Calculations on alpha-WB with optB86b-vdW yield a cell volume per atom of 10 Å3/atom. In the lab, it shows a volume of 10.27 Å³/atom (diffraction).
Calculations on Re4Si7 (space group No. 8) with vdW-DF-cx yield a cell volume per atom of 14 Å3/atom.
Calculations on Mg10Si3O14(OH)4 (space group Pnn2) with PBE+D3 yield a cell volume per atom of 9 Å3/atom. Experiment gives it a volume of 8.94 Å³/atom (diffraction).
With GGA-PBE, we obtain for Ni4B3 (space group Pnma) a cell volume per atom of 8 Å3/atom. In the lab, Ni4B3 (Pnma) shows a volume of 8.36 Å³/atom (diffraction).
Calculations on MAX-phase Ti2GeC with LAK yield a cell volume per atom of 14 Å3/atom.
With DFT-LDA, we obtain for Lu5Si3 (space group No. 193) a cell volume per atom of 21 Å3/atom. In the lab, it shows a volume of 22.35 Å³/atom (diffraction).
With r²SCAN, we obtain for Th3P4-type La3S4 a cell volume per atom of 24 Å3/atom. In the lab, it shows a volume of 23.52 Å³/atom (diffraction).
With rev-vdW-DF2, we obtain for C15 Laves phase CeIr2 a cell volume per atom of 18 Å3/atom.
With MS2, we obtain for Na5Al3F14 (space group P4/mnc) a cell volume per atom of 11 Å3/atom. In experiments on it, the volume is 11.63 Å³/atom (diffraction).
Calculations on 1T-TiSe2 with r2SCAN-L yield a cell volume per atom of 23 Å3/atom. In experiments on it, the volume is 21.80 Å³/atom (diffraction).
Calculations on corundum-type Ti2O3 (space group No. 167) with HSE06+D3 yield a cell volume per atom of 10 Å3/atom. Experiment gives Ti2O3 (R-3c) a volume of 10.53 Å³/atom (diffraction).
Calculations on barite-type PbSO4 with revPBE+D3 (remark: D3 may have made this false) yield a cell volume per atom of 14 Å3/atom.
Calculations on Heusler Ni2HfGa with LAK yield a cell volume per atom of 14 Å3/atom. As measured, it has a volume of 13.81 Å³/atom (diffraction).
With PET-OMat (a learned potential that was trained on PBE), at its own relaxed structure and not DFT's, we obtain for MnPd (space group No. 221) (remark: in space group P4/mmm) a cell volume per atom of 15 Å3/atom. Experiment gives MnPd (Pm-3m) a volume of 15.63 Å³/atom (diffraction).
With r2SCAN+D4, we obtain for half-Heusler TiNiSn (space group F-43m) a cell volume per atom of 17 Å3/atom. Experiment gives TiNiSn (F-43m) a volume of 17.44 Å³/atom (diffraction).
With r2SCAN0, we obtain for AsI3 (space group No. 148) a cell volume per atom of 44 Å3/atom. Measurements on it find a volume of 40.19 Å³/atom (diffraction).
Calculations on AuTeI (space group No. 14) with r²SCAN yield a cell volume per atom of 35 Å3/atom. Experimentally, AuTeI (P21/c) has a volume of 32.36 Å³/atom (diffraction).
Calculations on chalcopyrite TlCuSe2 with BLYP yield a cell volume per atom of 29 Å3/atom. Experiment gives TlCuSe2 (I-42d) a volume of 24.81 Å³/atom (diffraction).
With DFT-LDA, we obtain for triclinic Ag2Mo2O7 a cell volume per atom of 12 Å3/atom. In experiments on it, the volume is 13.36 Å³/atom (diffraction).
With optB88-vdW, we obtain for SrBi2Nb2O9 (space group No. 36) a cell volume per atom of 14 Å3/atom. Measurements on SrBi2Nb2O9 (Cmc21) find a volume of 13.53 Å³/atom (diffraction).
Calculations on σ-Ta2Al (space group No. 136) with vdW-DF-cx yield a cell volume per atom of 17 Å3/atom.
Calculations on Zn2SiO4 (space group No. 148) with r2SCANh yield a cell volume per atom of 12 Å3/atom. Experiment gives it a volume of 12.46 Å³/atom (diffraction).
Calculations on Rb3Ti3O(PO4)3(P2O7) (space group No. 29) with HSEsol yield a cell volume per atom of 14 Å3/atom.
Calculations on stibnite Sb2S3 with GGA-PBE yield a cell volume per atom of 27 Å3/atom. Measurements on it find a volume of 24.37 Å³/atom (diffraction).